Computed values

With PBE0, we obtain for dwornikite (NiSO4·H2O) a K0 of 64 GPa. Experiment gives it a bulk modulus of 63.4 GPa (single crystal, single-crystal XRD in a diamond-anvil cell to 2.3 GPa).

With HSEsol, we obtain for rock-salt NiO a Debye temp. of 645 K. As measured, NiO (Fm-3m) has a Debye temperature of 578 K (NaCl type, from elastic constants).

Calculations on rock-salt RbI with optB86b-vdW yield a P-wave velocity of 2.32 km s⁻¹, a shear wave velocity of 1.25 km s⁻¹ and a Debye temp. of 103 K. In experiments on RbI (Fm-3m), the longitudinal speed of sound is 2.245 km/s (298 K), the transverse speed of sound is 1.198 km/s (298 K) and the Debye temperature is 115 K (NaCl type).

Calculations on V4O7 in P-1 with r2SCAN+rVV10 yield a P-wave velocity of 8.39 km s⁻¹, a shear wave velocity of 4.29 km s⁻¹ and a Debye temp. of 662 K. In experiments on V4O7 (P-1), the Debye temperature is 729 K.

With revPBE, we obtain for HfRh in Pm-3m a magnetization M of 0.00 μ_B/atom.

Calculations on body-centered cubic Nb with r2SCAN yield an elastic stiffness coefficient c33 of 251 GPa, an elastic stiffness coefficient c44 of 11.0 GPa and an elastic stiffness coefficient c66 of 11.0 GPa. In experiments on it, the C44 is 28.2 GPa (single crystal).

Calculations on BaN6 in P21/m, no. 11 with LDA yield a static dielectric constant of 6.8. Measurements on it find a static permittivity of 7.7.

With BEEF-vdW, we obtain for lead bismuth sulfide (PbBi2S4) in Pnma, no. 62 (remark: it relaxed far from the starting structure) an elastic stiffness coefficient c33 of 71.3 GPa, an elastic stiffness coefficient c44 of 25.0 GPa and an elastic stiffness coefficient c66 of 6.2 GPa.

With RPBE, we obtain for MnCoNiLi3O6 in C2, no. 5 (remark: the highest of several in any direction) a zone-centre longitudinal optic mode frequency of 600 cm^-1.

Calculations on MnGeP2 in I-42d, no. 122 with revPBE yield a spin moment of manganese of 3.60 Bohr magnetons.

With r2SCAN0, we obtain for Mo5Ge3 in P63/mcm a lattice parameter a of 7.395 Å and a length of lattice vector c of 5.054 Å.

With BLYP, we obtain for delafossite PdCoO2 a volume of 11.0 Å³ per atom.

With PBE, we obtain for Pb4V2O4(Se2O5)(SeO3)4 in Fdd2 a volume of 16.6 Å³ per atom. Experimentally, it has a volume of 15.07 Å³/atom (296 K, diffraction).

Calculations on yttrium cobalt boride (YCo3B2) in P6/mmm, no. 191 with vdW-DF3-opt2 yield a spin moment of cobalt of 0.00 Bohr magnetons.

Calculations on Ni3Sn4 intermetallic in C2/m, no. 12 with r2SCAN yield a lattice parameter a of 12.181 Å, a unit-cell edge length b of 4.060 Å, a length of lattice vector c of 5.200 Å and a β of 105.09 °. Measurements on it find a = 12.214, b = 4.06, c = 5.219 Å (diffraction, on the paper's own axes).

With AM05, we obtain for trigonal Te a lattice parameter a of 4.357 Å and a length of lattice vector c of 5.940 Å. As measured, it has a = 4.46 Å (trigonal).

With LAK, we obtain for elpasolite BiNaCs2Cl6 a volume of 31.7 Å³ per atom. In experiments on BiNaCs2Cl6 (Fm-3m), the volume is 31.87 Å³/atom (298 K, diffraction).

Calculations on pyrochlore Ti2Y2O7 with r2SCAN+D4 yield a modulus of elasticity in shear (isotropic) of 112 GPa, an effective isotropic Young modulus Y of 285 GPa, a ν (polycrystalline) of 0.269, an elastic stiffness coefficient c11 of 366 GPa, an elastic stiffness coefficient c12 of 126 GPa and an elastic stiffness coefficient c13 of 126 GPa. As measured, it has a C11 of 329.5 GPa (single crystal, resonant ultrasound spectroscopy).

Calculations on Heusler SnMnNi2 in Fm-3m, no. 225 with HSE06 yield a formation energy of -0.33 eV atom⁻¹. In the lab, it shows a formation enthalpy of -119 kJ/mol, or -0.308 eV per atom (give or take 0.03, by high-temperature direct reaction calorimetry).

With G0W0 from r2SCAN, plus r2SCAN's shift by spin-orbit coupling, we obtain for SnP2S6 in R3, no. 146 (after r2SCAN+rVV10 structural relaxation) a calculated electronic band gap of 2.43 eV. Measurements on SnP2S6 (R3) find a band gap of 2.3 eV (layered rhombohedral R3, single crystal, UV-Vis-NIR transmission).

Calculations on perovskite RbMnF3 in Pm-3m with revPBE yield an electronic dielectric constant of 2.53. As measured, it has an electronic permittivity of 2.09 (single crystal, infrared reflectivity at room temperature).

Calculations on cubic NaClO3 with AM05 yield an elastic stiffness coefficient c33 of 39.8 GPa, an elastic stiffness coefficient c44 of 10.8 GPa and an elastic stiffness coefficient c66 of 10.8 GPa. Measurements on it find a C44 of 11.8 GPa (cubic, single crystal).

Calculations on Bi3TeO9B in P63, no. 173 with HSEsol yield a calculated Eg (direct) of 4.09 eV.

With PBE0, we obtain for MnSiO3 in P21/c a formation energy of -2.56 eV atom⁻¹. Experimentally, MnSiO3 (rhodonite, P-1) has a formation enthalpy of -1320.9 kJ/mol (298.15 K).

With PBE0, we obtain for barium ruthenium oxide (Ba4Ru3O10) in Cmce, no. 64 a K0 of 108 GPa. As measured, it has a bulk modulus of 113.3 GPa (X-ray diffraction to 5.4 GPa).

With rVV10, we obtain for quartz-type GeO2 a formation energy of -1.65 eV atom⁻¹. Measurements on it find a formation enthalpy of -1.929 eV/atom (hexagonal, 298 K).

Calculations on β-AgI in P63mc with HSE06 yield a formation energy of -0.42 eV atom⁻¹. Experimentally, AgI (P63mc) has a formation enthalpy of -14.9 kcal/mol, or -0.323 eV/atom (hexagonal).

With r2SCAN, we obtain for reedmergnerite (NaSi3BO8) a cohesive energy of 6.25 eV atom⁻¹.

With BEEF-vdW, we obtain for zinc-blende CdS in F-43m, no. 216 a formation energy of -0.67 eV atom⁻¹. Measurements on CdS (F-43m) find a formation enthalpy of -147.6 kJ/mol (powder, 298 K, oxide melt drop solution calorimetry).

With RPBE, we obtain for columbite-(Mn) (Nb2MnO6) a lattice parameter a of 14.612 Å, a unit-cell edge length b of 5.926 Å and a length of lattice vector c of 5.136 Å. When it is measured, a = 14.424, b = 5.761, c = 5.084 Å (diffraction, on the paper's own axes).

Calculations on V2CAs in P63/mmc with vdW-DF2 yield a spin moment of vanadium of 0.00 Bohr magnetons.

Calculations on sillenite-type TiBi12O20 with AM05 yield a K0 of 53 GPa.